ringwoodite (Mg2SiO4), pressurized to 7.5 GPa
functional: DFT-PBEsol
a-axis lattice constant: 7.977 angstrom
ρ: 3.682 g/cm3
mean nearest-neighbor separation: 1.767 angstrom
distance from oxygen to the closest atom in its first coordination shell: 1.660 angstrom
first-shell O bond distance (max.): 1.660 angstrom
volume strain εV: -3.678 %
measured: Mg2SiO4 (ringwoodite, Fd-3m) at ambient pressure: a = 8.071 Å; Mg2SiO4 (spinel, Fd-3m) at ambient pressure: density = 3.56 g/cm³ (298 K)

NaNbS2 (space group P63/mmc)
functional: DFT-PBEsol
a-axis lattice constant: 3.375 angstrom
lattice constant c: 14.18 angstrom
ρ: 4.275 g/cm3
mean nearest-neighbor separation: 2.562 angstrom
distance from sulfur to the closest atom in its first coordination shell: 2.485 angstrom
first-shell S bond distance (max.): 2.485 angstrom
measured: a = 3.336, c = 14.52 Å

antiperovskite InLa3N (space group Pm-3m, no. 221)
functional: DFT-PBEsol
a-axis lattice constant: 5.064 angstrom
ρ: 6.975 g/cm3
mean nearest-neighbor separation: 2.742 angstrom
mean nearest-neighbour (NN) distance of indium for a coordination number of 12: 3.581 angstrom
measured: a = 5.102 Å (single crystal, single-crystal diffraction), density = 6.821 g/cm³ (cubic, calculated from X-ray lattice parameter)

CrB-type NiB, ε_biax = +1% in the (001) plane
functional: DFT-PBEsol
a-axis lattice constant: 2.923 angstrom
length of lattice vector b: 7.375 angstrom
lattice constant c: 2.940 angstrom
ρ: 7.284 g/cm3
mean nearest-neighbor separation: 1.942 angstrom
distance from nickel to the closest atom in its first coordination shell: 2.102 angstrom
measured: NiB (oC8, Cmcm): a = 2.93 Å (on the paper's own axes); unstrained NiB (CrB type, Cmcm): density = 7.13 g/cm³

Nb3In (space group Pm-3n)
functional: DFT-r2SCAN
a-axis lattice constant: 5.307 angstrom
ρ: 8.742 g/cm3
mean nearest-neighbor separation: 2.732 angstrom
measured: a = 5.303 Å (A15, high-pressure synthesised)

hcp Mg (space group P6_3/mmc, no. 194)
functional: DFT-PBEsol
a-axis lattice constant: 3.180 angstrom
lattice constant c: 5.138 angstrom
ρ: 1.794 g/cm3
mean nearest-neighbor separation: 3.158 angstrom
measured: a = 3.21, c = 5.21 Å (cph), density = 1.74 g/cm³ (hex)

NaN3 (space group R-3m), +1% uniaxial strain along [0001]
functional: DFT-r2SCAN
a-axis lattice constant: 3.573 angstrom
lattice constant c: 15.43 angstrom
ρ: 1.899 g/cm3
mean nearest-neighbor separation: 1.507 angstrom
distance from sodium to the closest atom in its first coordination shell: 2.489 angstrom
first-shell Na bond distance (max.): 2.489 angstrom
measured: unstrained NaN3 (R-3m): a = 3.646, c = 15.223 Å (diffraction); unstrained NaN3 (hexagonal, R-3m): density = 1.846 g/cm³ (293 K)

BN (space group F-43m), at 16 GPa
functional: DFT-PBEsol
a-axis lattice constant: 3.561 angstrom
ρ: 3.650 g/cm3
mean nearest-neighbor separation: 1.542 angstrom
distance from nitrogen to the closest atom in its first coordination shell: 1.542 angstrom
first-shell N bond distance (max.): 1.542 angstrom
volume strain εV: -3.792 %
measured: BN (cubic, F-43m) at ambient pressure: density = 3.48 g/cm³ (theoretical full density); BN (zincblende, F-43m) at ambient pressure: a = 3.616 Å (X-ray powder diffraction)

orthorhombic SiS2 (space group Ibam), +2.4% uniaxial strain along [100]
functional: PBE+D3(BJ)
a-axis lattice constant: 5.514 angstrom
length of lattice vector b: 9.336 angstrom
lattice constant c: 5.528 angstrom
ρ: 2.152 g/cm3
mean nearest-neighbor separation: 2.142 angstrom
distance from sulfur to the closest atom in its first coordination shell: 2.142 angstrom
measured: SiS2 (Ibam): a = 5.564 Å (structure determination, on the paper's own axes); unstrained SiS2 (Ibam): density = 2020 kg/m³ (298 K)

rock-salt HfN (space group Fm-3m, no. 225)
functional: DFT-PBEsol
a-axis lattice constant: 4.501 angstrom
ρ: 14.02 g/cm3
mean nearest-neighbor separation: 2.251 angstrom
distance from nitrogen to the closest atom in its first coordination shell: 2.251 angstrom
first-shell N bond distance (max.): 2.251 angstrom
measured: a = 4.52 Å (fcc), density = 13.8 g/cm³

D03 AlCu3, pressurized to 20 GPa
functional: DFT-r2SCAN
a-axis lattice constant: 5.585 angstrom
ρ: 8.298 g/cm3
mean nearest-neighbor separation: 2.418 angstrom
distance from aluminum to the closest atom in its first coordination shell: 2.418 angstrom
first-shell Al bond distance (max.): 2.418 angstrom
volume strain εV: -9.861 %
measured: AlCu3 (β1, Fm-3m) at ambient pressure: a = 5.84 Å (unstable phase, about 300 C)

rhombohedral Al4C3 (space group R-3m, no. 166)
functional: DFT-PBEsol
a-axis lattice constant: 3.337 angstrom
lattice constant c: 24.98 angstrom
ρ: 2.976 g/cm3
mean nearest-neighbor separation: 1.965 angstrom
measured: a = 3.33, c = 24.98 Å (D7_1 type), density = 2.95 g/cm³ (D71)

OsO2 (space group P42/mnm)
functional: DFT-r2SCAN
remark: doubtful
a-axis lattice constant: 4.484 angstrom
lattice constant c: 3.208 angstrom
mean nearest-neighbor separation: 1.954 angstrom
measured: a = 4.51, c = 3.19 Å (tetragonal)

Mg3Sb2 (space group C2/m, no. 12)
functional: DFT-PBEsol
a-axis lattice constant: 7.866 angstrom
length of lattice vector b: 4.572 angstrom
lattice constant c: 7.181 angstrom
ρ: 4.070 g/cm3
mean nearest-neighbor separation: 2.873 angstrom
mean nearest-neighbour (NN) distance of antimony for a coordination number of 7: 2.951 angstrom
measured: Mg3Sb2 (P-3m1): density = 4.088 g/cm³ (298 K)

ZnO (space group F-43m, no. 216), pressurized to 4 GPa
functional: DFT-PBEsol
a-axis lattice constant: 4.520 angstrom
ρ: 5.855 g/cm3
mean nearest-neighbor separation: 1.957 angstrom
distance from zinc to the closest atom in its first coordination shell: 1.957 angstrom
first-shell Zn bond distance (max.): 1.957 angstrom
volume strain εV: -2.550 %
measured: ZnO (zinc-blende, F-43m) at ambient pressure: a = 4.47 Å; ZnO (zincite, P63mc) at ambient pressure: density = 5.606 g/cm³

MoSi2-type PdTi2 (space group I4/mmm, no. 139)
functional: DFT-PBEsol
a-axis lattice constant: 3.088 angstrom
lattice constant c: 9.787 angstrom
ρ: 7.196 g/cm3
mean nearest-neighbor separation: 2.711 angstrom
distance from palladium to the closest atom in its first coordination shell: 2.711 angstrom
first-shell Pd bond distance (max.): 2.711 angstrom
measured: a = 3.09, c = 10.084 Å (C11b)

3C-GaP, pressurized to 0.5 GPa
functional: DFT-PBEsol
a-axis lattice constant: 5.425 angstrom
ρ: 4.189 g/cm3
mean nearest-neighbor separation: 2.349 angstrom
distance from gallium to the closest atom in its first coordination shell: 2.349 angstrom
first-shell Ga bond distance (max.): 2.349 angstrom
volume strain εV: -0.568 %
measured: GaP (cubic -43m, F-43m) at ambient pressure: density = 4130 kg/m³, or 4.13 g/cm³; GaP (zincblende, F-43m) at ambient pressure: a = 5.45 Å (table headed low temperature)

cubic Li3Bi (space group Fm-3m)
functional: DFT-PBEsol
a-axis lattice constant: 6.645 angstrom
ρ: 5.202 g/cm3
mean nearest-neighbor separation: 2.877 angstrom
measured: a = 6.721 Å (cubic BiF3 type), density = 5.03 g/cm³ (X-ray density)

hcp La, pressurized to 2 GPa
functional: DFT-r2SCAN
a-axis lattice constant: 3.721 angstrom
lattice constant c: 5.867 angstrom
ρ: 6.556 g/cm3
mean nearest-neighbor separation: 3.636 angstrom
distance from lanthanum to the closest atom in its first coordination shell: 3.636 angstrom
first-shell La bond distance (max.): 3.721 angstrom
measured: La (hexagonal, P63/mmc) at ambient pressure: density = 6.2 g/cm³

half-Heusler SnNiTi, pressurized to 5 GPa
functional: DFT-r2SCAN
a-axis lattice constant: 5.842 angstrom
ρ: 7.506 g/cm3
mean nearest-neighbor separation: 2.529 angstrom
distance from titanium to the closest atom in its first coordination shell: 2.529 angstrom
first-shell Ti bond distance (max.): 2.529 angstrom
volume strain εV: -3.341 %
measured: SnNiTi (AgAsMg type, F-43m) at ambient pressure: density = 7.14 g/cm³ (powder, X-ray density); SnNiTi (half-Heusler, F-43m) at ambient pressure: a = 5.931 Å (synchrotron powder XRD)

ordered Mg0.5Zn0.5O (space group P3m1, no. 156)
functional: DFT-PBEsol
a-axis lattice constant: 3.267 angstrom
lattice constant c: 5.130 angstrom
ρ: 4.261 g/cm3
mean nearest-neighbor separation: 1.973 angstrom

ordered Ta0.5Nb0.5N (space group P-6m2, no. 187)
functional: DFT-PBEsol
a-axis lattice constant: 2.929 angstrom
lattice constant c: 5.730 angstrom
ρ: 11.77 g/cm3
mean nearest-neighbor separation: 2.213 angstrom

hexagonal La2O2S
functional: DFT-PBEsol
a-axis lattice constant: 4.016 angstrom
lattice constant c: 6.872 angstrom
ρ: 5.916 g/cm3
mean nearest-neighbor separation: 2.520 angstrom
measured: a = 4.051, c = 6.943 Å (A-type rare earth oxide), density = 5.77 g/cm³

wurtzite MgSe, ε_biax = -2% in the (0001) plane
functional: DFT-PBEsol
a-axis lattice constant: 4.135 angstrom
lattice constant c: 6.917 angstrom
ρ: 3.349 g/cm3
mean nearest-neighbor separation: 2.548 angstrom
distance from selenium to the closest atom in its first coordination shell: 2.548 angstrom
first-shell Se bond distance (max.): 2.568 angstrom
measured: unstrained MgSe (hexagonal, P63mc): a = 4.145, c = 6.723 Å; unstrained MgSe (rock salt, Fm-3m): density = 4.21 g/cm³